DFT results

Formula & Space group & System & Theory & Remark & Result & measured \\
\hline
high-temperature barium metasilicate & - & Ge$_{\mathrm{Si}}$, 12.5% Ge doping & PBEsol & doubtful: the cell isn't fully relaxed & computed widest gap near the Fermi level 4.446 eV; computed gap between filled and empty levels 4.446 eV & - \\
hexagonal zinc metatitanate & - & Ag$_{\mathrm{Ti}}$, 1 out of 8 & HSE06 & doubtful: the run may have ended in a false, metastable or unconverged electronic or spin state & computed widest gap near the Fermi level 2.229 eV; computed gap between filled and empty levels 0.000 eV; largest spin moment on one atom 0.438 μB & undoped ZnTiO3 (R-3): band gap = 3.1 eV \\
alpha-MoO3 & Pnma & As substituting for Mo, 12.5% As & DD-PBE0 & - & computed widest gap near the Fermi level 2.608 eV; computed gap between filled and empty levels 2.608 eV; net spin moment of the cell 1 μB; largest spin moment on one atom 0.755 μB & undoped MoO3 (orthorhombic layered, Pnma): band gap = 3.0 eV \\
triclinic FH$_4$MnO$_5$P & #2 & - & r2SCAN+rVV10 & - & computed widest gap near the Fermi level 3.260 eV; computed gap between filled and empty levels 3.260 eV & - \\